{"formula": "gallium aluminum oxide (GaAlO3)", "sg": "P2_1/m", "xc": "PBEsol", "heat of formation [eV per atom]": -2.48}
{"formula": "lithium zinc nitride (LiZnN)", "sg": "F-43m", "case": "+1% axial strain in the [111] direction", "xc": "PBEsol+D3", "lowest zone-center optical phonon frequency (negative if imaginary) [cm-1]": 370.5}
{"formula": "cesium selenide (CsSe)", "sg": "P-6m2", "xc": "PBEsol0", "computed band gap [eV]": 2.41}
{"formula": "ordered LiAlSe0.5S1.5", "sg": "C2", "xc": "HISS", "lowest zone-center optical phonon frequency (negative if imaginary) [cm-1]": 112.3}
{"formula": "cubic AlN", "sg": "F-43m", "xc": "HSE06", "computed band gap [eV]": 4.58, "experiment": "band gap = 5.34 eV (zinc blende, indirect)"}
{"formula": "SrGeO3", "sg": "Pm-3m", "xc": "HSE06", "cell volume per atom [Å^3/atom]": 10.9, "experiment": "SrGeO3 (C2/c): volume = 15.91 Å³/atom (293 K, diffraction)"}
{"formula": "KMgBiBr6", "sg": "P312", "xc": "LAK", "cell volume per atom [Å^3/atom]": 34.7}
{"formula": "scandium hafnium zinc nitride (Sc2HfZnN)", "sg": "P4/mmm", "xc": "N12", "cell volume per atom [Å^3/atom]": 16.3}
{"formula": "intermetallic MgScCu2", "sg": "Fm-3m", "xc": "TM", "mean density of states in a window of roughly ±0.2 eV centred on EF [states/eV per atom]": 0.657, "avg. Fermi velocity vF [10⁵ m/s]": 5.056}
{"formula": "InGa4As5", "sg": "R3m", "xc": "r2SCAN", "heat of formation [eV per atom]": -0.42}
{"formula": "Br6 Cs1 Li1 Te1", "sg": "P312", "xc": "HSE06", "computed band gap [eV]": 3.34}
{"formula": "Cs2AgBiCl6 double perovskite", "sg": "Fm-3m", "xc": "LDA", "computed band gap [eV]": 1.56, "experiment": "band gap = 2.77 eV (double perovskite)"}
{"formula": "Bi3 In4 Sb1", "sg": "P-43m", "xc": "r2SCAN", "lowest zone-center optical phonon frequency (negative if imaginary) [cm-1]": 25.69}
{"formula": "SrCa3Ge4", "sg": "Cm", "case": "-2% uniaxial strain along [100]", "xc": "r2SCAN", "remark": "without LO-TO splitting", "highest-frequency Γ mode without LO–TO splitting [cm-1]": 213}
{"formula": "Ge1 Mg2 N4 Zr1", "sg": "Pmn2_1", "xc": "r2SCAN", "lowest zone-center optical phonon frequency (negative if imaginary) [cm-1]": 124.3, "mean electronic dielectric constant ε∞": 5.191, "polarization-averaged long-wavelength refractive index": 2.278}
{"formula": "ilmenite (TiFeO3)", "xc": "r2SCAN", "cell length a [angstrom]": 5.083, "c [angstrom]": 13.76, "density [g/cm³]": 4.909, "average distance from each atom to its closest neighbor [angstrom]": 1.932, "experiment": "a = 5.08, c = 14.13 Å (ilmenite), density = 4.72 g/cm³"}
{"formula": "Be1 S2 Se2 Zn3", "sg": "Cmm2", "case": "(001)-plane biaxial strain: -1%", "xc": "PBEsol", "remark": "without LO-TO splitting", "highest-frequency Γ mode without LO–TO splitting [cm-1]": 493}
{"formula": "ordered InAs0.5Sb0.5", "sg": "Pmm2", "xc": "r2SCAN", "density [g/cm³]": 5.573, "average distance from each atom to its closest neighbor [angstrom]": 2.707, "cell length a [angstrom]": 4.477, "unit-cell parameter b [angstrom]": 13.49, "c [angstrom]": 6.310, "avg. NN distance at the In site (4 neighbors) [angstrom]": 2.745}
{"formula": "H1 O4 Rb3 Se1", "sg": "P-43m", "case": "using the Cs3SeO4H cell parameters", "xc": "r2SCAN+D4", "lowest zone-center optical phonon frequency (negative if imaginary) [cm-1]": 43.95, "mean electronic dielectric constant ε∞": 2.275, "polarization-averaged long-wavelength refractive index": 1.508, "birefringence Δn (ne − no)": 0.000}
{"formula": "intermetallic Co2RhAl3", "sg": "P4/mmm", "xc": "AM05+SOC", "net spin moment [μ_B/atom]": 0.00}
{"formula": "ordered Cs0.5Rb1.5Se", "sg": "P-4m2", "xc": "PBEsol", "cell volume per atom [Å^3/atom]": 43.3}
{"formula": "zinc-blende ZnSe", "sg": "F-43m", "case": "-3% uniaxial strain along [111]", "xc": "PBEsol", "lowest zone-center optical phonon frequency (negative if imaginary) [cm-1]": 212.8, "directionally averaged lattice thermal conductivity κL at 300 K [W/m-K]": 19.60, "phonon thermal conductivity perpendicular to the c-axis at 300 K [W/m-K]": 19.08, "phonon thermal conductivity along the c-axis at 300 K [W/m-K]": 20.63, "mean κ_lat of the monoisotopic crystal at T = 300 K [W/m-K]": 20.65, "experiment": "unstrained ZnSe (cubic, F-43m): thermal conductivity = 18 W/(m K) (single crystal); unstrained ZnSe (sphalerite, F-43m): thermal conductivity = 19 W/(m K)"}
{"formula": "lanthanum tantalum oxide (LaTaO4)", "sg": "I4_1/amd", "xc": "PBEsol", "directionally averaged lattice thermal conductivity κL at 300 K [W/m-K]": 5.055, "phonon thermal conductivity perpendicular to the c-axis at 300 K [W/m-K]": 4.379, "phonon thermal conductivity along the c-axis at 300 K [W/m-K]": 6.406, "mean κ_lat of the monoisotopic crystal at T = 300 K [W/m-K]": 5.056}
{"formula": "strontium magnesium gold silicide (SrMgAu2Si2)", "sg": "P-3m1", "xc": "r2SCAN+rVV10", "mean density of states in a window of roughly ±0.2 eV centred on EF [states/eV per atom]": 0.343}
{"formula": "strontium magnesium hydride (SrMg2H6)", "sg": "P-31m", "xc": "r2SCAN50", "computed band gap [eV]": 6.56}
{"formula": "strontium magnesium gold silicide (SrMgAuSi2)", "sg": "F222", "xc": "HSE06", "mean density of states in a window of roughly ±0.4 eV centred on EF [states/eV per atom]": 0.196}
{"formula": "ordered AuBr1.5Cl0.5", "sg": "Pm", "xc": "HSE06+D3(BJ)", "mean density of states in a window of roughly ±0.2 eV centred on EF [states/eV per atom]": 0.559}
{"formula": "iron lead oxide (Fe2PbO4)", "sg": "Fd-3m", "xc": "r2SCAN", "remark": "not the ground state", "degree of spin polarisation around EF [%]": -20.89, "largest local spin magnetic moment μ_spin [Bohr magnetons]": 4.048}
{"formula": "gallium telluride (GaTe)", "sg": "R3m", "case": "using the GaSe cell parameters", "xc": "r2SCAN+rVV10", "computed band gap [eV]": 0.24, "experiment": "unstrained GaTe (C2/m): band gap = 1.66 eV (298 K)"}
{"formula": "2H-YCuO2", "sg": "P6_3/mmc", "case": "at a pressure of 2.5 GPa", "xc": "HSE06", "computed band gap [eV]": 4.15, "experiment": "YCuO2 (phase not stated) at ambient pressure: optical gap = 3.5 eV"}
{"formula": "barium titanium arsenide (BaTiAs2)", "sg": "P6_3/mmc", "case": "(0001)-plane biaxial strain: +1.2%", "xc": "HISS", "lowest zone-center optical phonon frequency (negative if imaginary) [cm-1]": 66.99}
{"formula": "intermetallic LaNiAl3", "sg": "I-4m2", "case": "using the LaNiGa3 cell parameters", "xc": "PBEsol", "remark": "without LO-TO splitting", "highest-frequency Γ mode without LO–TO splitting [cm-1]": 429}